Computed values

crystal, symmetry, case, theory, result, experimental value
orthorhombic PdSn, -, -, rMS-RPBEl, heat of formation -0.59 eV per atom, -
LiTeF₆, #225, -, r²SCAN, density of states within about 0.2 eV of the Fermi energy 0.437 states/eV per atom, -
Na₂TeO₄, #121, -, HSE06+BSE, ground-state direct-exciton binding energy 2.925 eV; energy of the lowest optically active exciton 2.996 eV, -
InAl4SbAs4, R3m, -, GGA-PBEsol, lowest zone-centre optic mode frequency (negative when imaginary) 36.54 cm⁻¹, -
CsSrBi intermetallic, #129, -, BLYP, mean atomic volume 54.2 Å³ per atom, -
BVO₄, #82, -, HSE, lattice parameter a 4.932 angstrom; unit-cell edge length c 7.211 angstrom; ρ 2.381 g/cm^3; nearest-neighbor distance averaged over all atoms 1.495 angstrom, -
PtCu₂ intermetallic, #63, -, EAM (force field), lowest zone-centre optic mode frequency (negative when imaginary) 101.6 cm⁻¹, -
wolframite-type MgWO4, P2/c, +1.6% biaxial strain in the (001) plane, GGA-PBEsol, mean atomic volume 11.2 Å³ per atom, unstrained MgWO4 (P2/c): volume = 10.98 Å³/atom (diffraction)
Nb₃Co₂Cu intermetallic, #164, +1% uniaxial strain along [11-20], HSE, "density of states within about 0.2 eV of the Fermi energy 0.597 states/eV per atom; E(ε) − E(0) 1.044 meV atom⁻¹; uniaxial stress (+ tensile, − compressive) 2.385 GPa", -
BaMgGa3, I-4m2, -, HISS, density of states within about 0.2 eV of the Fermi energy 0.279 states/eV per atom; Hill shear modulus 37.90 GPa; VRH-averaged elastic modulus E 89.79 GPa; elastic constant C11 84.24 GPa; elastic constant C12 31.45 GPa; elastic constant C13 27.29 GPa, -
PdAl intermetallic, #166, -, r²SCAN+rVV10, density of states within about 0.4 eV of the Fermi energy 0.302 states/eV per atom, -
copper cadmium aluminum sulfide (CuCd₂AlS₄), #82, -, PET-OMAD-S (machine-learned potential), mean atomic volume 21.1 Å³ per atom, -